Calculations on AlInAsP [#25] with PBE yield a volume per atom of 24.8 Å3/atom.

Calculations on NbMoTiVSi4 [Pmm2] (1 + 1 superlattice) with PBE yield a density of electronic states g(E) within roughly 0.4 eV on either side of the Fermi level of 0.570 states/eV per atom.

Calculations on ZrHfCN [#12] ((1,1) superlattice) with PBEsol yield a density of electronic states g(E) within roughly 0.4 eV on either side of the Fermi level of 0.246 states/eV per atom.

Calculations on PbAg [#123] ((1,1) superlattice) with PBE yield a density of electronic states g(E) within roughly 0.4 eV on either side of the Fermi level of 0.349 states/eV per atom, an isotropically averaged Drude plasma energy of 7.622 eV, a Drude plasma frequency for light polarized in the basal plane of 7.580 eV, a c-axis Drude plasma frequency of 7.707 eV, a ρ0λ averaged over transport directions of 10.91 10⁻¹⁶ Ω m² and a basal-plane ρλ of 11.09 10⁻¹⁶ Ω m².

Calculations on PtNiGe2 [Pmc21] with LDA yield a theoretical energy band gap of 0.00 eV.

With PBE, we obtain for a 2D sheet of TiSe₂ (double layer, interlayer rotation 180°, Se–Se eclipsed across the interface) a theoretical energy band gap of 0.32 eV.

With PBE, we obtain for a sheet of MoSSe (remark: doubtful) an electron affinity χ of 4.35 eV.

Calculations on a 2D sheet of BeSiCS with PBE+D3(BJ) yield a heat of formation of 0.18 eV per atom.

Calculations on a 2D sheet of GeBi₂Te₄ (bilayer, parallel stacking, Te over Te) with LDA (remark: doubtful) yield an electron affinity χ of 4.37 eV.

Calculations on AlGaIn₂Sb₂As₂ [#25] ((2,2) superlattice) with PET-MAD-S 1.6 (machine-learned potential) yield a Hill shear modulus of 26.42 GPa, a VRH Young's modulus of 67.85 GPa, a highest Γ-point phonon frequency of the simulation cell of 333.7 1/cm, a ν (Hill average) of 0.284, an empirically predicted hardness HV of 3.989 GPa and a longitudinal sound speed in the polycrystalline material of 4.099 km/s.

With PBE, we obtain for Ruddlesden–Popper Nb₂SrLi₂O₇ [#139] a volume per atom of 12.1 Å3/atom. When it is measured, the volume is 11.76 Å³/atom (diffraction).

With r2SCAN, we obtain for Zr2CSe MAX phase [P63/mmc] a density of 6.875 g cm⁻³, an average nearest-neighbor distance of 2.456 Å, a length of lattice vector a of 3.482 Å, a c lattice constant of 12.58 Å and a mean bond length at the Se site for 6-fold coordination of 2.796 Å. As measured, it has a = 3.462, c = 12.518 Å (211 MAX phase, hexagonal, powder, XRD Rietveld refinement).

With SevenNet-0+D3(BJ) (machine-learned potential), we obtain for MoWSe₂S₂ [#187] ((2,2) superlattice) a c44 of 9.63 GPa, a highest Γ-point phonon frequency of the simulation cell of 431.5 1/cm and a ν (Hill average) of 0.332.

Calculations on a sheet of WS2 with PBE+D3(BJ) yield a VBM depth below vacuum of 5.65 eV.

Calculations on Pb₄S₂SeTe [#6] with PBE (remark: doubtful: it includes the strain energy of another functional's geometry) yield a heat of formation of -0.45 eV per atom.

With WC, we obtain for Nb₂TaN₃ [#8] (remark: doubtful: it includes the strain energy of another functional's geometry) a heat of formation of -1.33 eV per atom.